| Crystal | Symmetry | Case | Method | Result | experiment |
|---|---|---|---|---|---|
| In2TiF6 | C2/m | - | DFT-PBEsol | a 6.669 Å; unit-cell edge length b 7.508 Å; c-axis lattice parameter 6.749 Å; density 4.156 g/cc; mean nearest-neighbor separation 2.014 Å; interaxial angle β in the conventional cell 112.2 ° | - |
| L12 PtCu3 | - | Ca on the Pt site, sublattice concentration 1/8 | DFT-PBEsol | a 3.695 Å; mean distance between the dopant and its 12 nearest neighbours 2.688 Å; relative change in mean atomic volume 2.349 % | - |
| stibnite (antimony trisulfide) | - | - | r²SCAN+rVV10 | a 11.47 Å; unit-cell edge length b 3.840 Å; c-axis lattice parameter 11.21 Å | a = 11.314, b = 3.837, c = 11.234 Å (293 K, diffraction, on the paper's own axes) |
| Ruddlesden–Popper Sr3Ti2O7 | I4/mmm | Ag substituting for Ti, 25% Ag | DFT-PBEsol | a 3.916 Å; c-axis lattice parameter 20.28 Å; mean distance between the dopant and its 6 nearest neighbours 2.040 Å; relative change in mean atomic volume 1.927 % | - |
| Ti2FeRh5B2 | No. 127 | Pd on the Rh site (14-fold site), sublattice concentration 1/20 | DFT-r2SCAN | a 9.089 Å; c-axis lattice parameter 3.042 Å; mean distance between the dopant and its 2 nearest neighbours 2.208 Å; relative change in mean atomic volume 0.218 % | - |
| Sb3AsSe6 | No. 11 | Sn on the As site, sublattice concentration 1/4 | r²SCAN+D3(BJ) | a 11.82 Å; unit-cell edge length b 3.927 Å; c-axis lattice parameter 12.54 Å; mean distance between the dopant and its 3 nearest neighbours 2.848 Å; relative change in mean atomic volume 0.251 % | - |
| In2Ga3P5 | No. 5 | - | DFT-r2SCAN | a 12.54 Å; unit-cell edge length b 5.636 Å; c-axis lattice parameter 8.876 Å; interaxial angle β in the conventional cell 134.7 ° | - |
| Mg12PtIn3 | No. 123 | Hg on the In site (site 2 of 2), sublattice concentration 1/6 | DFT-r2SCAN | a 4.362 Å; c-axis lattice parameter 17.48 Å; mean distance between the dopant and its 12 nearest neighbours 3.118 Å; relative change in mean atomic volume -0.743 % | - |
| Sr2Zn3InAl4 | No. 21 | Ga on the Zn site (4-fold site), sublattice concentration 1/9 | DFT-r2SCAN | a 6.190 Å; unit-cell edge length b 6.202 Å; c-axis lattice parameter 11.27 Å; mean distance between the dopant and its 4 nearest neighbours 2.750 Å; relative change in mean atomic volume 0.374 % | - |
| MgHfRhGa | F-43m | - | DFT-r2SCAN | a 6.441 Å | - |
| WSTe | No. 160 | - | HSE06+D3 | a 3.313 Å; c-axis lattice parameter 40.43 Å; density 8.903 g/cc; mean nearest-neighbor separation 2.506 Å; average layer spacing d_avg 6.739 Å | - |
| In4Al3As6Sb | No. 8 | Pb on the In site (site 1 of 4), sublattice concentration 1/12 | DFT-r2SCAN | a 7.362 Å; unit-cell edge length b 4.248 Å; c-axis lattice parameter 24.49 Å; mean distance between the dopant and its 4 nearest neighbours 2.783 Å; relative change in mean atomic volume 1.151 % | - |
| MgCd2Hg2Te5 | No. 22 | - | DFT-r2SCAN | a 6.552 Å; unit-cell edge length b 6.553 Å; c-axis lattice parameter 32.65 Å | - |
| half-Heusler HfRhAs | - | - | DFT-r2SCAN | a 6.037 Å; density 10.76 g/cc; mean nearest-neighbor separation 2.614 Å; mean separation ⟨d⟩ between rhodium and its 8 closest neighbors 2.614 Å | - |
| Mg3AgCu2 | No. 123 | - | DFT-r2SCAN | a 3.138 Å; c-axis lattice parameter 9.834 Å | - |
| Na3GaI4 | I4/mmm | Si substituting for Ga, 1 in 4 | DFT-r2SCAN | a 6.478 Å; c-axis lattice parameter 12.94 Å; mean distance between the dopant and its 6 nearest neighbours 3.158 Å; relative change in mean atomic volume -1.337 % | - |